compound, symmetry, expt., method, elastic constant C33 [GPa], elastic constant C44 [GPa], elastic constant C66 [GPa]
A15 V3Ge, Pm-3n, "C44 = 69.78 GPa (single crystal, 300 K, ultrasonic pulse technique)", rVV10, 258, 48.5, 48.5
cubic Laves phase Al2Ca, -, -, RPBE, 105, 37.7, 37.7
H-phase CSTi2, -, -, revPBE, 341, 150, 114
Al2Be3O18Si6, P6/mcc, "C33 = 283.4 GPa (hexagonal, single crystal, 298 K), C44 = 67.7 GPa (beryl), C66 = 97.25 GPa (beryl)", rVV10, 261, 59.3, 82.5
chalcopyrite CuGaTe2, -, -, rev-vdW-DF2, 69.8, 32.4, 32.8
EuB6, Pm-3m, "C44 = 60 GPa (single crystal, 200 K, ultrasonic)", revPBE, 421, 61.9, 61.9
ferroelectric NNaO2, -, -, HSE06+D3, 73.0, 15.0, 10.4
lutetium oxide (Lu2O3), Ia-3, -, SCAN, 255, 84.3, 84.3
rutile NiF2, P42/mnm, "C33 = 220.8 GPa (300 K, ultrasonic pulse superposition), C44 = 46.5 GPa (300 K, ultrasonic pulse superposition), C66 = 99.4 GPa (300 K, ultrasonic pulse superposition)", PBE0, 220, 45.6, 98.4
cubic CaF2, -, "C44 = 33.8 GPa (fluorite, single crystal, 295.5 K, adiabatic), C66 = 33.8 GPa (fluorite, single crystal)", DFT-LDA, 186, 38.8, 38.8
cadmium antimonide (CdSb), Pbca, -, revPBE+D3, 73.0, 10.0, 19.4
cubic Laves phase Al2Y, -, -, RPBE, 165, 54.0, 54.0
cubic perovskite BaO3Ti, -, C44 = 119 GPa (cubic), PBE0, 322, 139, 139
MgAl2O4 spinel, Fd-3m, "C44 = 153 GPa (spinel, single crystal)", r2SCAN+D4, 286, 156, 156
lanthanum boride (LaB6), Pm-3m, "C44 = 84 GPa (single crystal, 200 K, ultrasonic)", r2SCAN+D3, 503, 101, 101
LaNiO2, P4/mmm, -, vdW-DF-cx, 254, 51.5, 81.5